## trigonal NiCu₅ (space group P3̄m1)
GGA-PBEsol results
density of states within about 0.2 eV of the Fermi energy: 0.452 states/eV per atom
DOS spin polarization near EF: -7.32 %
largest local magnetic moment (spin contribution): 0.185 μ_B

## Nb2Co2Cu (space group P4/mbm)
GGA-PBEsol results
bulk modulus K: 210 GPa

## orthorhombic Cu₂Pd₄AuSn (space group Amm2)
DFT-LDA results
remark: doubtful: it includes the strain energy of another functional's geometry
E_f: -0.2 eV per atom

## (010)-oriented monoclinic HfMnO₄ surface (space group P2/c), 10.3-Å-thick slab
HISS results
remark: not the ground state
calculated band-gap energy: 3.4 eV

## monoclinic TlAu₃O₆ (space group C2/m), two-dimensional crystal, number of layers: 2
HSE06+D3 results
calculated lowest direct band-gap energy E_dir: 3.284 eV

## YScAl2N4 (space group P2/m), Ti substituting for Sc, 1 in 4
r²SCAN results
remark: doubtful
total spin magnetic moment of the cell: 0.112 μ_B
largest local magnetic moment (spin contribution): 0.057 μ_B

## (001)-oriented cubic V₄GaSe₈ surface, 10.0-Å-thick slab
HSE results
remark: doubtful: the cells may differ in a second way, such as a distortion that only some of them made, so their differences needn't come from the stated change
largest local magnetic moment (spin contribution): 1.975 μ_B

## (010)-oriented monoclinic ordered Si₁.₅Ge₀.₅C surface (space group Cm), 9.3-Å-thick slab
vdW-DF3-opt2 results
calculated band-gap energy: 0.0 eV

## monoclinic Pt₃PdTe₈ (space group C2/m), sulfur replacing tellurium (site 1 of 3), substituted fraction x = 1/24
r²SCAN results
density of states within about 0.4 eV of the Fermi energy: 0.371 states/eV per atom

## monoclinic palladium selenite (PdSeO₃) (space group C2/m)
HISS results
remark: doubtful: differences from other cells or methods may come from unequal k-meshes, smearings or other settings
orientationally averaged effective hole mass (harmonic average): 2.348 m_0

## monoclinic Sr₂ScRuO₆ (space group C2/m)
B3LYP results
remark: not the ground state
calculated max. energy gap near EF: 2.079 eV
calculated HOMO-LUMO gap: 2.079 eV
largest local magnetic moment (spin contribution): 1.807 μ_B
lab value: Sr2ScRuO6 (P21/c): ordered moment 1.97 μB (for Ru, 3 K, neutron powder diffraction)

## monoclinic In₅Sn₂ (space group C2/m), neutral tin vacancy defect, 28 atoms per supercell
optB88-vdW results
density of states within about 0.4 eV of the Fermi energy: 0.473 states/eV per atom

## orthorhombic ordered Ga₀.₄Al₀.₆P₀.₆Sb₀.₄ (space group Imm2), neutral antimony vacancy defect, pure-element reservoirs, 30-atom supercell
revTPSS results
remark: doubtful: it includes the strain energy of another functional's geometry
formation energy: 2.7 eV

## (0001)-oriented hexagonal Mg₃Hf₃Zr surface (space group P6₃/m), 9.9-Å-thick slab
r2SCAN+SOC results
density of states within about 0.2 eV of the Fermi energy: 0.957 states/eV per atom

## monoclinic K₂NaLiPbO₄ (space group Cm)
GGA-PBEsol results
E_f: -1.4 eV per atom

## BaZnSn2 (space group C2/c), Cu substituting for Zn, 1 in 8
r²SCAN results
density of states within about 0.4 eV of the Fermi energy: 0.289 states/eV per atom